DFT results

optB86b-vdW run on La2NiZnC in P4/mmm finished: average volume per atom = 21 Å³ per atom
DFT (PBEsol) run on Gd3ZrO in P-4m2 finished: total magnetic moment per atom = 0.0 μB/atom
PET-OMAD-S (machine-learned potential) run on HfNbTi2N4 in I4/mmm finished: C44 = 93.82 GPa, Poisson's ratio (Hill) = 0.284, polycrystalline longitudinal elastic wave velocity v_l = 7.323 km/s, aggregate shear-wave velocity V_S = 4.022 km/s, θ_D from elastic constants = 615.2 K
hybrid DFT (HSE06) run on Rb2HgBi in Cmcm finished: lowest optical-branch frequency at the BZ center (negative for an imaginary mode) = -51.95 1/cm
r²SCAN+rVV10 run on TaNi2 in P6/mmm finished: average volume per atom = 13 Å³ per atom [measured: TaNi2 (I4/mmm): volume 13.11 Å³/atom (diffraction)]
GW (G₀W₀@r²SCAN) run on MgZnCd2Te4 in Cm, -1.5% biaxial strain in the (010) plane finished: calculated band gap = 2.2 eV
r²SCAN+D3(BJ) run on Sn3S4Se2 in C2/m, -4.5% uniaxial strain along [010] (remark: without LO-TO splitting) finished: highest phonon wavenumber at q = 0 (without LO–TO splitting) = 341 1/cm
hybrid DFT (HSE06) run on ordered Mg0.5Cd0.5O in R3m, under 4 GPa pressure finished: calculated band gap = 2.2 eV